First-principles data

PbF2 in Fm-3m; SCAN; lattice constant a 5.906 Å; vs measured: a = 5.946 Å (β, fluorite, 298 K)
rock-salt calcium selenide in Fm-3m, cubic; HSE06+D3; lattice constant a 5.836 Å; vs measured: a = 5.91 Å (host lattice for dilute Eu2+ doping)
delta-CsPbI3 in Pnma; revPBE; lattice constant a 11.529 Å; lattice constant b 4.989 Å; lattice constant c 18.638 Å; vs measured: a = 10.434, b = 4.79, c = 17.761 Å (293 K, diffraction, on the paper's own axes)
hexagonal Bi2Ge3O9 in P63/m, hexagonal; HSE06+D3; lattice constant a 6.955 Å; lattice constant c 9.799 Å; vs measured: a = 7.006, c = 9.786 Å (diffraction)
L12 Cu3Pd in Pm-3m, cubic; rVV10; lattice constant a 3.744 Å; vs measured: a = 3.662 Å (α', ordered Cu3Au type)
BaLa2In2Se7 in Pbam; AM05; lattice constant a 12.076 Å; lattice constant b 12.852 Å; lattice constant c 4.189 Å
NaCl-type dysprosium arsenide; r2SCANh; lattice constant a 5.802 Å; vs measured: a = 5.794 Å (NaCl type)
bowieite (rhodium(III) sulfide); LAK; lattice constant a 8.678 Å; lattice constant b 6.103 Å; lattice constant c 6.282 Å; vs measured: a = 8.462, b = 5.985, c = 6.138 Å (diffraction, on the paper's own axes)
cubic perovskite cesium calcium chloride; SCAN; lattice constant a 5.394 Å; vs measured: a = 5.399 Å (cubic perovskite, 260 K, neutron powder diffraction)
EuVO4 in I41/amd; HSEsol; lattice constant a 7.179 Å; lattice constant c 6.290 Å; vs measured: a = 7.21, c = 6.36 Å (powder XRD)
hexagonal MgEu9B20O41S2 in P63/m, hexagonal; DFT-LDA; lattice constant a 8.151 Å; lattice constant c 24.677 Å
pyrite-type SiP2 in Pa-3; DFT (PBE); lattice constant a 5.745 Å; vs measured: a = 5.704 Å (cubic pyrite-type, powder X-ray diffraction)